Relaxed structures from a DFT study of interstitial W in Te (P3121)

They can include metastable forms and reference structures, such as a clean host or a free molecule. Learned potentials proposed many of the starting structures, and made any amorphous part.

A periodic cell (Te54W, net moment 2 μB), relaxed in HSE06:
55
Lattice="-13.4167 0 0 -6.7084 -11.6192 0 -6.7084 3.8731 11.8911" pbc="T T T"
Te -14.033 -8.898 0.019
Te -11.769 -4.97 0.017
Te -2.968 -4.766 0.064
Te -5.506 -3.861 1.83
Te -12.246 -7.808 1.927
Te -7.827 -7.776 1.941
Te -7.771 0.043 1.888
Te -16.671 -7.671 1.966
Te -9.963 -3.908 1.955
Te -14.484 -3.8 1.959
Te -12.202 0.044 1.956
Te -3.443 -0.027 1.97
Te -7.245 -2.709 3.692
Te -9.469 1.062 3.831
Te -9.57 -6.785 3.89
Te -18.399 -6.693 3.906
Te -13.901 -6.673 3.884
Te -16.183 -2.908 3.95
Te -11.651 -2.881 3.922
Te -5.144 0.918 3.933
Te -13.963 1.008 3.894
Te -18.455 -8.759 5.904
Te -9.605 -8.831 5.892
Te -13.966 -8.687 5.881
Te -15.992 -4.994 5.882
Te -11.658 -4.877 5.897
Te -7.274 -4.619 5.853
Te -13.985 -1.034 5.9
Te -5.286 -1.323 5.996
Te -9.527 -1.071 6.055
W -7.554 -2.451 7.588
Te -21.274 -7.769 7.845
Te -18.737 -3.997 7.804
Te -16.772 -7.726 7.911
Te -12.23 -7.725 7.9
Te -14.369 -3.869 7.881
Te -16.915 -0.104 7.889
Te -12.288 0.024 7.889
Te -7.884 0.206 7.982
Te -9.846 -3.908 8.098
Te -18.531 -6.618 9.805
Te -16.197 -2.916 9.805
Te -14.067 1.016 9.802
Te -22.925 -6.767 9.859
Te -13.938 -6.695 9.863
Te -11.684 -2.741 9.925
Te -18.528 0.955 9.871
Te -9.702 1.171 10.011
Te -20.802 -2.59 10.166
Te -16.232 -4.949 11.849
Te -13.982 -1.037 11.781
Te -16.263 2.796 11.849
Te -11.861 2.894 11.838
Te -25.113 -4.808 11.885
Te -7.264 2.906 11.884

A periodic cell (Te54W, charge -2, net moment 2 μB), relaxed in HSE06:
55
Lattice="-13.4167 0 0 -6.7084 -11.6192 0 -6.7084 3.8731 11.8911" pbc="T T T"
Te -5.173 -8.909 0.038
Te -11.648 -4.931 0.019
Te -13.896 -8.67 0.068
Te -14.032 -1.233 0.079
Te -14.317 -4.064 1.807
Te -7.847 -7.475 1.921
Te -5.63 -3.842 1.927
Te -7.778 0.065 1.945
Te -12.372 0.278 1.884
Te -16.904 -7.736 1.951
Te -12.166 -7.626 2.039
Te -3.242 0.13 1.974
Te -10.186 -3.718 2.092
Te -20.81 -10.343 3.786
Te -18.663 -6.784 3.869
Te -9.552 -6.521 3.906
Te -15.951 -3.128 3.874
Te -7.238 -2.788 3.916
Te -12.077 -2.554 3.902
Te -9.521 1.04 3.891
Te -4.985 1.108 3.909
Te -13.991 -6.564 4.011
W -13.791 -3.982 5.625
Te -18.752 -8.955 5.788
Te -9.494 -8.712 5.91
Te -16.238 -5.141 5.874
Te -7.263 -4.829 5.936
Te -18.386 -0.976 5.899
Te -9.575 -1.042 5.918
Te -14.06 -8.848 5.98
Te -14.117 -1.331 6.077
Te -11.517 -5.136 6.449
Te -16.857 -7.869 7.84
Te -21.197 -7.687 7.893
Te -18.828 -3.832 7.889
Te -16.687 0.033 7.91
Te -12.319 -0.017 7.88
Te -7.764 0.004 7.864
Te -12.353 -8.067 8.015
Te -9.78 -3.572 8.089
Te -13.895 -4.244 8.274
Te -16.048 -2.897 9.727
Te -18.428 -6.75 9.849
Te -13.952 1.037 9.845
Te -9.444 0.98 9.85
Te -14.047 -6.96 9.932
Te -22.864 -6.711 9.881
Te -20.473 -2.766 9.893
Te -18.473 1.005 9.861
Te -11.536 -2.684 10.002
Te -16.231 -4.775 11.831
Te -22.947 -1.188 11.794
Te -14.112 -1.035 11.875
Te -16.229 2.844 11.882
Te -11.728 2.891 11.882

A periodic cell (Te54W, charge -1, net moment 3 μB), relaxed in HSE06:
55
Lattice="-13.4167 0 0 -6.7084 -11.6192 0 -6.7084 3.8731 11.8911" pbc="T T T"
Te -11.775 -4.924 0.026
Te -7.291 -4.879 0.036
Te -4.955 -1.109 0.026
Te -14.124 -8.921 0.143
Te -16.311 -5.087 0.123
W -16.578 -10.029 1.638
Te -7.71 -7.774 1.949
Te -14.506 -3.881 2.011
Te -10.042 -3.818 1.966
Te -5.608 -3.841 2.045
Te -7.718 0.029 2.029
Te -3.183 -0.037 1.974
Te -12.177 -7.768 2.051
Te -12.136 0.063 2.09
Te -16.588 -7.447 2.458
Te -9.459 -6.736 3.889
Te -4.911 0.993 3.942
Te -16.209 -2.871 3.973
Te -11.713 -2.834 3.954
Te -7.332 -2.773 3.977
Te -13.935 1.07 3.998
Te -13.641 -6.657 4.077
Te -18.715 -6.636 4.098
Te -16.153 -10.107 4.288
Te -9.499 -8.757 5.906
Te -18.667 -8.666 6.043
Te -13.796 -8.744 6.022
Te -16.233 -4.877 5.992
Te -11.663 -4.914 5.963
Te -7.369 -4.837 6
Te -18.431 -1.004 5.988
Te -9.567 -0.962 5.972
Te -13.965 -0.944 5.968
Te -21.099 -7.715 7.848
Te -14.454 -3.876 7.944
Te -16.689 -7.754 7.956
Te -12.131 -7.74 8.04
Te -19.042 -3.861 8.023
Te -9.948 -3.787 7.961
Te -16.695 0.03 7.966
Te -12.201 0.023 7.989
Te -7.831 -0.043 7.972
Te -22.834 -6.5 9.717
Te -14.177 -7.001 9.816
Te -18.413 -6.825 9.928
Te -16.172 -2.881 9.89
Te -9.634 0.812 9.933
Te -18.492 0.981 9.904
Te -13.933 1.04 9.924
Te -11.673 -3.029 10.023
Te -20.726 -2.907 10.011
Te -7.475 2.571 11.701
Te -25.292 -5.289 11.801
Te -16.218 3.197 11.817
Te -16.208 -4.929 11.877

A periodic cell (Te54W, charge +1, net moment 3 μB), relaxed in HSE06:
55
Lattice="-13.4167 0 0 -6.7084 -11.6192 0 -6.7084 3.8731 11.8911" pbc="T T T"
Te -9.514 -8.732 0.019
Te -14.03 -1.039 0.032
Te -10.139 -4.033 1.817
Te -7.718 -7.75 1.927
Te -14.524 -3.854 1.941
Te -12.302 0.137 1.933
Te -16.781 -7.709 1.951
Te -5.501 -3.851 1.97
Te -3.313 0.015 1.967
Te -7.806 0.052 1.954
Te -12.142 -7.535 2.08
W -11.443 -5.481 3.823
Te -11.668 -2.832 3.805
Te -18.439 -6.704 3.943
Te -7.253 -2.858 3.902
Te -16.198 -2.831 3.921
Te -13.991 1.028 3.936
Te -9.507 1.042 3.923
Te -5.009 1.022 3.931
Te -13.892 -6.752 4.063
Te -9.16 -6.78 4.199
Te -13.963 -1.053 5.917
Te -9.547 -1.04 5.918
Te -5.056 -1.048 5.908
Te -18.482 -8.759 5.958
Te -16.221 -4.853 5.966
Te -20.578 -4.798 5.992
Te -22.974 -8.976 6.091
Te -13.989 -8.947 6.091
Te -11.82 -5.176 6.419
Te -16.76 -7.731 7.937
Te -16.758 -0.028 7.922
Te -12.24 0.005 7.893
Te -7.823 -0.038 7.92
Te -21.213 -7.81 7.959
Te -18.856 -3.814 7.973
Te -14.502 -3.825 7.965
Te -9.909 -3.76 7.97
Te -12.308 -8.017 8.087
Te -22.962 -6.758 9.863
Te -14.022 -6.768 9.916
Te -18.474 -6.702 9.894
Te -20.709 -2.912 9.886
Te -16.203 -2.795 9.917
Te -11.724 -2.778 9.87
Te -18.565 0.938 9.851
Te -13.941 0.977 9.878
Te -9.524 1.025 9.869
Te -20.837 -4.999 11.737
Te -18.678 -1.222 11.764
Te -11.826 -4.844 11.886
Te -13.917 -1.059 11.876
Te -9.561 -1.025 11.872
Te -16.248 2.894 11.868
Te -11.763 2.856 11.889

A periodic cell (Te54W, charge +1, net moment 1 μB), relaxed in HSE06 with forces of up to 0.14 eV/Å left:
55
Lattice="-13.4167 0 0 -6.7084 -11.6192 0 -6.7084 3.8731 11.8911" pbc="T T T"
Te -9.502 -8.745 0.011
Te -14.034 -1.044 0.033
Te -10.165 -4.086 1.843
Te -16.773 -7.713 1.937
Te -14.526 -3.85 1.934
Te -12.3 0.137 1.936
Te -7.806 0.054 1.949
Te -7.749 -7.739 1.956
Te -5.5 -3.844 1.969
Te -3.315 0.03 1.967
Te -12.048 -7.607 2.14
W -11.513 -5.499 3.841
Te -11.666 -2.838 3.809
Te -18.43 -6.704 3.933
Te -7.247 -2.853 3.904
Te -16.199 -2.828 3.913
Te -13.991 1.038 3.929
Te -9.504 1.039 3.922
Te -5.012 1.027 3.941
Te -13.909 -6.778 4.029
Te -9.18 -6.728 4.227
Te -16.206 -4.871 5.947
Te -5.059 -1.051 5.912
Te -13.962 -1.05 5.908
Te -9.543 -1.045 5.925
Te -18.485 -8.759 5.955
Te -20.57 -4.809 5.992
Te -22.975 -8.969 6.077
Te -14.006 -8.938 6.082
Te -11.816 -5.143 6.392
Te -16.759 -7.725 7.935
Te -16.759 -0.031 7.918
Te -12.237 0.006 7.892
Te -7.824 -0.029 7.921
Te -21.221 -7.8 7.958
Te -18.841 -3.82 7.963
Te -14.502 -3.822 7.967
Te -9.861 -3.761 8.017
Te -12.304 -7.998 8.069
Te -22.973 -6.758 9.871
Te -14.022 -6.763 9.918
Te -18.485 -6.687 9.887
Te -20.726 -2.901 9.872
Te -16.2 -2.791 9.919
Te -11.715 -2.787 9.88
Te -18.563 0.921 9.859
Te -13.947 0.979 9.867
Te -9.528 1.034 9.866
Te -20.805 -4.933 11.739
Te -18.697 -1.246 11.755
Te -11.823 -4.858 11.882
Te -13.912 -1.065 11.872
Te -9.57 -1.025 11.87
Te -16.258 2.88 11.865
Te -11.761 2.862 11.883

A periodic cell (Te54W, charge +4), relaxed in DD-RSH-CAM:
55
Lattice="-13.4167 0 0 -6.7084 -11.6192 0 -6.7084 3.8731 11.8911" pbc="T T T"
Te -9.569 -8.851 0.011
Te -16.122 -4.852 0.023
Te -11.791 -4.949 0.054
Te -5.07 -1.049 0.063
W -16.303 -10.108 0.238
Te -9.557 -1.152 0.257
Te -16.769 -7.943 2.01
Te -12.326 -7.79 2.012
Te -7.875 -7.774 2.022
Te -5.461 -3.925 1.976
Te -14.397 -3.789 2.018
Te -3.264 0.019 2.021
Te -12.068 0.071 1.957
Te -10.009 -4.104 2.064
Te -7.884 0.202 2.143
Te -9.681 -6.804 3.933
Te -14.036 -6.723 3.943
Te -7.184 -2.937 3.928
Te -11.684 -2.898 3.985
Te -16.191 -2.77 3.954
Te -4.97 1.032 4.023
Te -13.993 1.135 3.973
Te -9.727 1.119 4.122
Te -18.77 -6.589 4.208
Te -22.911 -8.933 5.949
Te -14.105 -8.859 5.905
Te -20.595 -5.037 5.909
Te -11.839 -4.991 5.934
Te -13.981 -1.004 5.913
Te -16.236 -4.873 5.986
Te -18.423 -1.063 6.026
Te -18.63 -8.788 6.052
Te -9.593 -1.094 6.071
Te -21.051 -7.83 7.835
Te -12.296 -7.792 7.841
Te -14.492 -3.82 7.93
Te -10.011 -3.762 7.882
Te -12.23 0.063 7.919
Te -16.681 -7.764 7.951
Te -18.851 -3.85 7.959
Te -16.638 -0.009 7.974
Te -7.74 0.04 7.986
Te -23.194 -6.493 9.566
Te -20.746 -2.727 9.758
Te -11.729 -2.62 9.829
Te -18.418 -6.779 9.902
Te -13.947 -6.687 9.882
Te -16.273 -2.834 9.889
Te -13.961 1.067 9.912
Te -9.466 1.111 9.946
Te -18.369 1.084 9.959
Te -20.641 -4.987 11.686
Te -11.873 -4.785 11.817
Te -13.932 -1.098 11.86
Te -20.596 2.863 11.878

A periodic cell (Te54W, charge +3, net moment 1 μB), relaxed in DD-RSH-CAM:
55
Lattice="-13.4167 0 0 -6.7084 -11.6192 0 -6.7084 3.8731 11.8911" pbc="T T T"
Te -9.565 -8.852 0.011
Te -11.784 -4.965 0.049
Te -16.131 -4.857 0.013
Te -5.047 -1.047 0.059
W -16.319 -10.109 0.273
Te -9.536 -1.18 0.26
Te -16.767 -7.844 1.986
Te -12.32 -7.784 2.03
Te -7.869 -7.774 2.02
Te -5.459 -3.926 1.974
Te -14.401 -3.801 2.009
Te -3.237 0.02 2.023
Te -12.091 0.08 1.954
Te -10.006 -4.116 2.065
Te -7.888 0.164 2.147
Te -9.675 -6.821 3.95
Te -7.18 -2.95 3.927
Te -16.182 -2.774 3.945
Te -13.964 1.131 3.938
Te -14.026 -6.72 3.962
Te -11.685 -2.923 3.979
Te -4.947 1.028 4.019
Te -9.729 1.096 4.113
Te -18.74 -6.63 4.181
Te -14.116 -8.864 5.923
Te -20.598 -5.042 5.92
Te -11.834 -4.993 5.941
Te -13.974 -0.994 5.904
Te -22.912 -8.917 5.983
Te -18.625 -8.803 6.049
Te -16.239 -4.879 5.978
Te -18.413 -1.064 6.015
Te -9.575 -1.11 6.048
Te -21.11 -7.764 7.904
Te -16.69 -7.761 7.946
Te -12.315 -7.806 7.851
Te -14.496 -3.821 7.922
Te -10.009 -3.735 7.874
Te -12.218 0.075 7.912
Te -18.859 -3.854 7.965
Te -16.643 -0.01 7.979
Te -7.745 0.032 7.978
Te -23.236 -6.493 9.582
Te -20.737 -2.734 9.773
Te -11.732 -2.598 9.804
Te -18.419 -6.769 9.904
Te -13.97 -6.691 9.872
Te -16.267 -2.843 9.888
Te -18.373 1.061 9.947
Te -13.955 1.073 9.9
Te -9.466 1.11 9.933
Te -20.65 -4.978 11.71
Te -11.869 -4.744 11.82
Te -13.94 -1.08 11.863
Te -20.621 2.868 11.872

A periodic cell (Te54W, charge +2), relaxed in DD-RSH-CAM:
55
Lattice="-13.4167 0 0 -6.7084 -11.6192 0 -6.7084 3.8731 11.8911" pbc="T T T"
Te -9.498 -0.981 0.002
Te -16.866 -7.718 1.93
Te -7.815 -7.747 1.944
Te -10.084 -4.051 1.873
Te -14.546 -3.921 1.887
Te -12.293 0.172 1.893
Te -5.528 -3.886 1.951
Te -7.737 0.041 1.982
Te -3.294 -0.036 1.952
Te -12.083 -7.627 2.057
Te -11.77 -2.755 3.712
W -11.696 -5.399 3.825
Te -18.522 -6.697 3.929
Te -16.23 -2.872 3.881
Te -7.273 -2.868 3.907
Te -9.483 1.04 3.942
Te -4.998 0.98 3.943
Te -14.015 1.052 3.897
Te -13.997 -6.79 3.982
Te -9.364 -6.706 4.178
Te -18.545 -8.816 5.936
Te -16.269 -4.962 5.899
Te -18.474 -1.125 5.92
Te -13.961 -1.089 5.872
Te -9.517 -1.083 5.936
Te -14.009 -8.957 6.018
Te -20.655 -4.883 5.988
Te -22.996 -8.966 6.063
Te -11.938 -5.16 6.339
Te -21.17 -7.775 7.936
Te -16.764 -7.771 7.901
Te -18.839 -3.88 7.938
Te -14.534 -3.87 7.938
Te -16.711 -0.052 7.898
Te -12.22 -0.018 7.872
Te -7.755 -0.049 7.928
Te -12.247 -7.926 8.015
Te -9.836 -3.845 8.06
Te -11.781 -2.809 9.844
Te -18.516 0.987 9.822
Te -13.963 0.981 9.837
Te -9.528 1.017 9.845
Te -22.886 -6.657 9.903
Te -18.482 -6.738 9.866
Te -14.049 -6.706 9.886
Te -20.712 -2.869 9.852
Te -16.238 -2.827 9.91
Te -20.809 -4.923 11.774
Te -18.625 -1.218 11.779
Te -13.977 -1.114 11.836
Te -9.635 -1.095 11.821
Te -16.256 -4.968 11.858
Te -11.952 -4.885 11.88
Te -11.783 2.77 11.876
Te -7.32 2.83 11.862

A periodic cell (Te54W, charge +1, net moment 1 μB), relaxed in DD-RSH-CAM:
55
Lattice="-13.4167 0 0 -6.7084 -11.6192 0 -6.7084 3.8731 11.8911" pbc="T T T"
Te -14.022 -8.86 0.022
Te -11.759 -4.962 0.031
Te -2.927 -4.826 0.031
Te -5.421 -3.905 1.798
Te -7.806 -7.793 1.945
Te -7.721 0.054 1.895
Te -12.187 -7.764 1.95
Te -16.639 -7.736 1.955
Te -9.932 -3.893 1.965
Te -14.431 -3.819 1.962
Te -12.213 0.033 1.957
Te -3.401 -0.022 1.986
Te -7.201 -2.716 3.655
Te -9.569 -6.795 3.89
Te -18.384 -6.713 3.9
Te -13.883 -6.604 3.915
Te -16.183 -2.903 3.925
Te -11.658 -2.837 3.922
Te -13.988 1.019 3.905
Te -5.143 0.968 3.931
Te -9.434 1.087 3.879
Te -7.301 -4.645 5.785
Te -9.606 -8.87 5.91
Te -18.469 -8.789 5.908
Te -13.935 -8.664 5.909
Te -16.083 -5.006 5.893
Te -11.643 -4.863 5.937
Te -14.019 -1.08 5.897
Te -5.267 -1.317 5.962
Te -9.6 -1.002 6.027
W -7.659 -2.444 7.467
Te -18.842 -3.964 7.814
Te -21.235 -7.791 7.857
Te -16.741 -7.726 7.91
Te -12.184 -7.703 7.927
Te -14.409 -3.865 7.897
Te -16.901 -0.098 7.899
Te -12.309 0.014 7.898
Te -7.888 0.231 7.976
Te -9.881 -3.941 8.103
Te -18.524 -6.648 9.825
Te -16.22 -2.879 9.826
Te -14.1 1.02 9.815
Te -22.913 -6.78 9.879
Te -13.949 -6.662 9.871
Te -11.763 -2.71 9.943
Te -18.529 1.004 9.877
Te -9.713 1.182 10.006
Te -20.747 -2.547 10.09
Te -13.988 -1.1 11.77
Te -16.249 -4.973 11.851
Te -11.74 -4.851 11.873
Te -16.258 2.768 11.871
Te -11.845 2.851 11.857
Te -7.286 2.88 11.886

A periodic cell (Te54W), relaxed in DD-RSH-CAM:
55
Lattice="-13.4167 0 0 -6.7084 -11.6192 0 -6.7084 3.8731 11.8911" pbc="T T T"
Te -14.061 -8.842 0.035
Te -11.687 -4.94 0.045
Te -5.43 -3.928 1.8
Te -16.656 -7.666 1.936
Te -14.408 -3.845 1.935
Te -12.208 0.034 1.949
Te -7.738 0.107 1.912
Te -7.807 -7.784 1.961
Te -12.222 -7.75 1.958
Te -9.883 -3.871 1.988
Te -3.422 -0.036 1.996
Te -7.21 -2.732 3.632
Te -9.582 -6.798 3.898
Te -18.397 -6.65 3.886
Te -13.91 -6.582 3.921
Te -16.159 -2.919 3.899
Te -11.695 -2.863 3.897
Te -13.981 1.016 3.897
Te -9.447 1.135 3.861
Te -5.15 0.905 3.967
Te -7.266 -4.593 5.788
Te -9.617 -8.87 5.902
Te -18.468 -8.75 5.9
Te -13.962 -8.656 5.907
Te -16.092 -4.968 5.91
Te -14.017 -1.087 5.883
Te -9.578 -1.091 5.939
Te -11.635 -4.851 5.963
Te -18.722 -1.421 6.015
W -7.702 -2.48 7.483
Te -21.236 -7.785 7.848
Te -16.763 -7.711 7.918
Te -12.205 -7.707 7.923
Te -14.363 -3.848 7.907
Te -16.902 -0.119 7.881
Te -12.289 -0.004 7.877
Te -7.937 0.176 7.946
Te -18.844 -3.926 8.015
Te -9.851 -3.922 8.11
Te -16.157 -2.846 9.845
Te -14.103 1 9.8
Te -22.912 -6.759 9.865
Te -18.542 -6.675 9.86
Te -13.949 -6.667 9.878
Te -11.805 -2.706 9.91
Te -18.514 0.989 9.864
Te -9.719 1.154 9.979
Te -20.572 -2.545 10.063
Te -14.027 -1.105 11.74
Te -16.241 -4.96 11.862
Te -11.746 -4.824 11.869
Te -9.631 -1.002 11.863
Te -16.254 2.808 11.876
Te -11.857 2.807 11.884
Te -7.29 2.867 11.885

A periodic cell (Te54W, charge -1, net moment 1 μB), relaxed in DD-RSH-CAM:
55
Lattice="-13.4167 0 0 -6.7084 -11.6192 0 -6.7084 3.8731 11.8911" pbc="T T T"
Te -9.513 -8.805 0.013
Te -11.823 -4.947 0.037
Te -7.312 -4.895 0.014
Te -18.532 -9.176 0.107
Te -14.154 -9.02 0.147
Te -9.514 -0.621 0.076
W -16.33 -9.948 1.765
Te -3.11 -0.063 1.923
Te -7.726 -7.723 2.001
Te -14.479 -3.816 1.964
Te -10.041 -3.847 1.987
Te -5.578 -3.819 2.012
Te -7.466 0.019 2.018
Te -12.244 -7.737 2.079
Te -11.983 0.109 2.127
Te -16.596 -7.39 2.225
Te -9.504 -6.7 3.936
Te -16.208 -2.809 3.944
Te -7.332 -2.72 3.945
Te -4.937 1 3.903
Te -13.901 -6.669 4.011
Te -11.748 -2.83 3.966
Te -13.915 1.102 3.987
Te -18.603 -6.538 4.117
Te -9.585 1.379 4.328
Te -22.938 -8.817 5.899
Te -13.97 -8.834 6.022
Te -18.602 -8.622 6.035
Te -11.811 -4.984 5.973
Te -7.4 -4.878 5.962
Te -16.207 -4.834 5.991
Te -18.463 -1.056 5.975
Te -13.974 -0.958 5.96
Te -9.617 -1.224 6.053
Te -21.081 -7.754 7.849
Te -9.995 -3.9 7.943
Te -7.803 -0.071 7.931
Te -12.145 -7.807 8.034
Te -16.567 -7.682 7.983
Te -19.051 -3.857 7.982
Te -14.412 -3.821 7.981
Te -16.722 0.014 7.964
Te -12.173 0.025 7.979
Te -22.853 -6.542 9.724
Te -14.065 -6.949 9.922
Te -18.375 -6.784 9.918
Te -20.786 -2.884 9.942
Te -16.2 -2.833 9.906
Te -9.648 0.928 9.852
Te -18.542 1.012 9.925
Te -13.961 1.069 9.892
Te -11.731 -3.068 10.008
Te -7.432 2.56 11.828
Te -11.599 2.711 11.848
Te -9.624 -1.108 11.853

A periodic cell (Te54W, charge -2), relaxed in DD-RSH-CAM:
55
Lattice="-13.4167 0 0 -6.7084 -11.6192 0 -6.7084 3.8731 11.8911" pbc="T T T"
Te -18.617 -9.007 0.044
Te -14.131 -1.283 0.03
Te -9.487 -1.065 0.025
Te -13.912 -8.669 0.071
Te -14.366 -3.982 1.797
Te -16.906 -7.78 1.947
Te -7.755 -7.511 1.905
Te -5.591 -3.811 1.921
Te -12.418 0.179 1.911
Te -12.151 -7.549 2.034
Te -7.738 0.093 1.981
Te -3.26 0.133 1.987
Te -10.143 -3.736 2.053
Te -20.858 -10.344 3.804
Te -9.515 -6.49 3.84
Te -18.695 -6.772 3.854
Te -7.25 -2.754 3.9
Te -9.515 1.084 3.924
Te -4.997 1.147 3.929
Te -14.117 -6.465 4.002
Te -15.896 -3.126 3.962
Te -12.022 -2.579 3.974
W -13.83 -4.131 5.667
Te -18.789 -9.013 5.785
Te -9.495 -8.727 5.909
Te -7.251 -4.852 5.917
Te -18.422 -1.002 5.907
Te -14.021 -8.814 6.012
Te -16.323 -5.271 6.012
Te -14.104 -1.412 6.003
Te -9.507 -1.044 5.963
Te -11.504 -5.153 6.193
Te -12.255 0.002 7.849
Te -16.813 -7.886 7.876
Te -21.155 -7.697 7.894
Te -18.817 -3.828 7.905
Te -16.647 0.01 7.889
Te -7.699 0.05 7.917
Te -12.244 -7.869 7.966
Te -9.748 -3.727 8.072
Te -13.986 -4.133 8.268
Te -16.161 -2.807 9.796
Te -13.946 1.035 9.813
Te -9.461 1.054 9.85
Te -14.018 -6.842 9.895
Te -22.84 -6.699 9.903
Te -18.458 -6.727 9.858
Te -20.537 -2.705 9.895
Te -18.39 1.062 9.874
Te -11.506 -2.719 9.968
Te -16.275 -4.807 11.846
Te -23 -1.242 11.828
Te -18.39 -1.065 11.852
Te -14.062 -1.089 11.861
Te -11.789 2.864 11.882

A periodic cell (Te54W, charge +2, net moment 2 μB), relaxed in DD-RSH-CAM:
55
Lattice="-13.4167 0 0 -6.7084 -11.6192 0 -6.7084 3.8731 11.8911" pbc="T T T"
Te -9.565 -8.794 0.003
Te -5.208 -8.74 0.002
Te -14.046 -1.089 0.014
Te -10.127 -4.036 1.821
Te -7.731 -7.778 1.892
Te -14.488 -3.89 1.924
Te -12.285 0.125 1.918
Te -16.836 -7.711 1.953
Te -12.235 -7.725 1.997
Te -5.494 -3.87 1.955
Te -7.759 0.033 1.978
Te -3.286 -0.026 1.958
W -11.624 -5.482 3.713
Te -11.709 -2.801 3.779
Te -18.493 -6.688 3.948
Te -16.197 -2.856 3.907
Te -7.264 -2.858 3.894
Te -14.005 1.03 3.915
Te -9.498 1.044 3.936
Te -5.007 0.983 3.938
Te -13.996 -6.846 4.017
Te -9.315 -6.781 4.134
Te -18.523 -8.808 5.947
Te -16.23 -4.92 5.947
Te -18.481 -1.118 5.907
Te -13.973 -1.084 5.893
Te -9.554 -1.086 5.921
Te -20.642 -4.859 5.971
Te -23.01 -8.977 6.078
Te -14.02 -9.024 6.081
Te -11.903 -5.136 6.314
Te -21.167 -7.784 7.923
Te -16.749 -7.765 7.92
Te -18.858 -3.857 7.932
Te -9.942 -3.767 7.942
Te -7.791 -0.057 7.917
Te -16.724 -0.041 7.9
Te -12.218 -0.005 7.877
Te -12.315 -7.952 8.047
Te -14.508 -3.841 7.963
Te -20.736 -2.846 9.825
Te -18.547 0.985 9.829
Te -13.957 0.996 9.848
Te -14.06 -6.755 9.914
Te -18.473 -6.729 9.87
Te -22.869 -6.644 9.895
Te -16.249 -2.806 9.902
Te -11.784 -2.749 9.859
Te -9.536 1.022 9.867
Te -20.866 -4.949 11.73
Te -18.668 -1.189 11.719
Te -13.944 -1.085 11.844
Te -9.583 -1.083 11.854
Te -11.777 2.789 11.88
Te -16.219 2.915 11.882

A periodic cell (Te54W, net moment 2 μB), relaxed in DD-RSH-CAM:
55
Lattice="-13.4167 0 0 -6.7084 -11.6192 0 -6.7084 3.8731 11.8911" pbc="T T T"
Te -14.038 -8.925 0.035
Te -11.771 -4.988 0.026
Te -2.978 -4.81 0.057
Te -5.455 -3.885 1.825
Te -12.206 -7.79 1.933
Te -7.811 -7.782 1.945
Te -7.755 0.033 1.904
Te -16.648 -7.695 1.964
Te -9.935 -3.899 1.967
Te -14.443 -3.814 1.958
Te -12.179 0.041 1.96
Te -3.404 -0.019 1.957
Te -7.233 -2.695 3.694
Te -9.584 -6.766 3.892
Te -18.4 -6.67 3.887
Te -13.929 -6.643 3.887
Te -16.184 -2.886 3.93
Te -11.679 -2.876 3.928
Te -13.973 1.023 3.896
Te -5.143 0.975 3.903
Te -9.487 1.078 3.862
Te -9.624 -8.862 5.894
Te -18.469 -8.78 5.9
Te -13.978 -8.707 5.874
Te -16.029 -5.008 5.868
Te -11.703 -4.931 5.896
Te -7.278 -4.621 5.857
Te -14 -1.062 5.902
Te -5.29 -1.319 5.979
Te -9.541 -1.088 6.054
W -7.533 -2.44 7.584
Te -21.257 -7.779 7.848
Te -18.723 -3.987 7.833
Te -16.761 -7.721 7.907
Te -12.207 -7.716 7.892
Te -14.357 -3.874 7.872
Te -16.891 -0.089 7.884
Te -12.274 0.024 7.894
Te -7.857 0.222 7.991
Te -9.857 -3.884 8.093
Te -18.546 -6.597 9.806
Te -16.195 -2.88 9.806
Te -14.08 1.041 9.808
Te -22.937 -6.742 9.854
Te -13.942 -6.675 9.858
Te -11.717 -2.723 9.935
Te -18.529 0.992 9.864
Te -9.72 1.194 10.009
Te -20.795 -2.58 10.177
Te -16.24 -4.966 11.844
Te -14 -1.071 11.782
Te -11.864 2.852 11.844
Te -25.138 -4.845 11.884
Te -16.284 2.775 11.854
Te -20.686 2.885 11.883

A periodic cell (Te54W, charge -2, net moment 2 μB), relaxed in DD-RSH-CAM:
55
Lattice="-13.4167 0 0 -6.7084 -11.6192 0 -6.7084 3.8731 11.8911" pbc="T T T"
Te -18.591 -8.969 0.047
Te -11.668 -4.968 0.003
Te -14.07 -1.241 0.037
Te -9.534 -1.073 0.011
Te -13.923 -8.727 0.093
Te -14.306 -4.027 1.808
Te -16.87 -7.741 1.947
Te -7.801 -7.497 1.928
Te -5.611 -3.826 1.918
Te -12.364 0.24 1.892
Te -12.147 -7.63 2.036
Te -7.762 0.072 1.961
Te -3.249 0.111 1.972
Te -10.16 -3.733 2.061
Te -20.833 -10.323 3.787
Te -18.68 -6.752 3.847
Te -9.556 -6.482 3.887
Te -15.973 -3.106 3.884
Te -7.256 -2.757 3.899
Te -12.074 -2.562 3.918
Te -9.524 1.074 3.907
Te -4.997 1.126 3.91
Te -14.017 -6.551 4.008
W -13.809 -4.008 5.622
Te -18.76 -8.969 5.774
Te -9.499 -8.728 5.905
Te -16.262 -5.2 5.885
Te -7.272 -4.849 5.918
Te -18.4 -1.006 5.904
Te -9.542 -1.049 5.946
Te -14.043 -8.878 6.007
Te -14.09 -1.318 6.041
Te -11.516 -5.159 6.409
Te -16.821 -7.845 7.846
Te -21.17 -7.691 7.891
Te -18.846 -3.82 7.894
Te -16.666 0.018 7.906
Te -12.268 0.008 7.88
Te -7.708 0.026 7.893
Te -12.275 -8.024 8.018
Te -9.746 -3.601 8.062
Te -13.95 -4.158 8.291
Te -18.445 -6.719 9.845
Te -16.136 -2.847 9.783
Te -13.962 1.045 9.84
Te -18.476 1.059 9.846
Te -14.021 -6.872 9.909
Te -22.866 -6.715 9.884
Te -20.524 -2.753 9.904
Te -9.442 1.02 9.857
Te -11.52 -2.694 9.992
Te -16.245 -4.832 11.838
Te -22.961 -1.222 11.823
Te -14.104 -1.09 11.883
Te -11.765 2.867 11.869
